Calculated properties

Q: What does DFT-PBE give for PdPt₅Ge₃ (Amm2, No. 38) (at 8 GPa)?
A: The atomic volume is 15 Å³ per atom.

Task: estimate the PBE+D4 result for InAg₃Se₂ (Pmmm, No. 47) (remark: doubtful: it includes the strain energy of another functional's geometry).
Answer: E_f 0.2 eV/atom

Q: What does GFN1-xTB (tight binding) give for W₃MoS₄Se₄ (P6̄m2, No. 187)?
A: The atomic volume is 18 Å³ per atom.

Task: estimate the PET-MAD-S 1.6 (machine-learned potential) result for zinc-blende GaBi (-3% biaxial strain in the (110) plane).
Answer: atomic volume 31 Å³ per atom

Task: estimate the DFT (r2SCAN) result for HfSiC₂ (P6₃mc, No. 186) (+0.5% biaxial strain in the (10-10) plane).
Answer: atomic volume 13 Å³ per atom

Task: estimate the SevenNet-0 (machine-learned potential) result for PbBi2TiO6 (Pmm2).
Answer: atomic volume 18 Å³ per atom

Task: estimate the GFN1-xTB (tight binding) result for 4H-SiC (P6₃mc, No. 186) (-1.6% biaxial strain in the (11-20) plane).
Answer: electron effective mass 0.54 m0
Measurements on unstrained SiC (4H, P63mc) find an electron mass of 0.4 m_e (per valley with 3 valleys, used for Richardson constant on (0001)).

Q: What does DFT-PBE give for Sr₂IrNiO₆ (I4/m, No. 87)?
A: The atomic volume is 12 Å³ per atom.

Task: estimate the CHGNet 0.3.0 (machine-learned potential) result for Th₂SbN₂ (I4/mmm, No. 139) (-1% biaxial strain in the (001) plane).
Answer: atomic volume 23 Å³ per atom
Experiment gives unstrained Th2SbN2 (I4/mmm) a volume of 22.25 Å³/atom (diffraction).

Task: estimate the PET-OMAD-S (machine-learned potential) result for ScIn3Al2N6 (P3m1).
Answer: VRH shear modulus G 59.18 GPa, Young's modulus (Voigt–Reuss–Hill average) 157.0 GPa, C11 233.4 GPa, C12 112.0 GPa, C13 102.4 GPa and C33 258.8 GPa

Task: estimate the DFT-PBE result for bcc Fe.
Answer: density of states N(E) averaged over approximately EF ± 0.2 eV 0.962 states/eV per atom, ⟨vF⟩ 3.936 10⁵ m/s, spin polarisation of the electronic states near the Fermi level 47.38 % and largest atomic spin magnetic moment 2.232 μB
Experiment gives Fe (Im-3m) an ordered moment of 2.2 μB (for Fe, polarized neutron diffraction).

Task: estimate the DFT-PBE result for Mg₃Zn₂Cd₃S₈ (Pm, No. 6).
Answer: reciprocal of the direction-averaged inverse hole effective mass 0.505 m0